Computed values

* PdS₂Br₆ (space group P1̄, #2), 4 GPa: B1WC calculated smallest direct gap 1.933 eV
* intermetallic MnMo₇ (space group P4/mmm, #123), +1.6% isotropic strain within the (100) plane: DFT (r2SCAN) net magnetic moment 0.27 μB per atom
* ReSn₂S₂Se₄ (space group P3m1, #156): r2SCAN+rVV10 calculated band gap 0.00 eV
* intermetallic Y₂Fe₂In (space group Cmmm, #65), +0.8% isotropic strain within the (010) plane: hybrid DFT (HSE06) calculated band gap 0.00 eV
* Hf4TiSe8Te2 (space group P3m1): SCAN density of states within about 0.4 eV of the Fermi level 0.254 states/eV per atom
* intermetallic MnFe₁₄Co (space group Cmmm, #65): DFT-PBEsol lattice constant a 5.575 Å, lattice constant b 7.888 Å, lattice constant c 7.880 Å, density 8.584 g/cm³, mean distance to the nearest neighbour 2.409 Å, shortest distance from Mn to its first shell of neighbours 2.403 Å
* hafnium triselenide (space group P2₁/m, #11), +2% [100] uniaxial strain, lateral dimensions fixed: r2SCAN+D3(BJ) energy relative to the unstrained cell 2.650 meV/atom, uniaxial stress, positive in tension 1.824 GPa
* In₂MnZnF₆ (indium manganese zinc fluoride) (space group Fm3̄m, #225), -2% [110] uniaxial strain: DFT (r2SCAN) largest spin moment on one atom 4.423 μB, orbital moment of the most magnetic element 0.002 μB, energy relative to the unstrained cell 1.136 meV/atom, uniaxial stress, positive in tension -1.299 GPa
* SbO₂IF₈ (space group P2₁/c, #14): rVV10 volume 14.0 Å³ per atom [measured: volume = 14.60 Å³/atom (diffraction)]
* Mg₂AgAlS₄ (magnesium silver aluminum sulfide) (space group Aem2, #39): SCAN0 calculated band gap 3.75 eV
* VCu3 (space group P63/mmc): WC (remark: not the ground state) net magnetic moment 0.44 μB per atom
* intermetallic RuPt (space group Pm3̄m, #221): DFT-PBEsol (remark: doubtful: the cell is unstable against strain in DFT) elastic constant C11 169.7 GPa, elastic constant C12 357.3 GPa, elastic constant C44 200.0 GPa